Simulation summary

* InGa2Al3N6 [P3m1, no. 156]: PET-OMAD-S (machine-learned potential) volume 11.6 Å³ per atom
* InNiBi [F-43m, no. 216]: PET-OMAD-S (machine-learned potential) volume 21.3 Å³ per atom
* YPO2F2 [P-4m2, no. 115]: r2SCAN volume 12.5 Å³ per atom
* CaZn2 [Fd-3m, no. 227]: LDA volume 18.2 Å³ per atom
* Si2GeSn [R3m, no. 160]: WC volume 24.0 Å³ per atom
* α-quartz SiO2 [P3221], at 4.5 GPa: r2SCAN volume 11.5 Å³ per atom [experiment: SiO2 (P3221) at ambient pressure: volume 12.58 Å³/atom (298 K, diffraction)]
* Sc4ZrCu [P4/mmm]: r²SCAN+SOC volume 22.1 Å³ per atom
* GeSi2 [I41/amd, no. 141], 0.5 GPa: LDA volume 20.4 Å³ per atom
* BaNi2Si2N [I4/mmm, no. 139]: r²SCAN+rVV10 volume 15.4 Å³ per atom
* CoNiCu8 [P2/m, no. 10]: HSE06 volume 12.0 Å³ per atom
* In3AlN2P2 [Amm2]: HISS volume 18.3 Å³ per atom
* CsAcSe2 [P63/mmc], +1.6% biaxial strain in the (11-20) plane: MACE-MPA-0 (machine-learned potential) volume 40.5 Å³ per atom
* Co2Sn3 [P-3m1, no. 164]: AM05 volume 17.2 Å³ per atom
* TiAl4 [I4/m, no. 87]: HSE06 volume 16.0 Å³ per atom
* HfSn3O8 [P-4m2, no. 115], ε_[001] = -1.5%, uniaxial: r2SCAN volume 13.7 Å³ per atom
* aluminum arsenide (AlAs): vdW-DF3-opt1 volume 23.0 Å³ per atom [experiment: volume 22.67 Å³/atom (diffraction)]
* Rb2Ca2SbBi [P4mm, no. 99], ε_[100] = -1.5%, uniaxial: PBEsol volume 40.3 Å³ per atom
* LaNi2As2 [I4/mmm, no. 139]: LDA volume 16.4 Å³ per atom
* LiMoOsGa [F-43m, no. 216]: r2SCAN volume 13.7 Å³ per atom
* CuHfN2 [P3m1, no. 156]: SCAN+rVV10 volume 11.5 Å³ per atom
* LaCu4In [F-43m, no. 216]: SOGGA volume 16.0 Å³ per atom
* TiO [P-6m2]: r²SCAN+rVV10 volume 9.6 Å³ per atom [experiment: TiO (Fm-3m): volume 9.11 Å³/atom (diffraction)]
* InGaSb2 [R3m, no. 160]: PET-MAD-S 1.6 (machine-learned potential) volume 32.0 Å³ per atom
* HgIn2Te2Se2 [P2]: mBEEF volume 33.6 Å³ per atom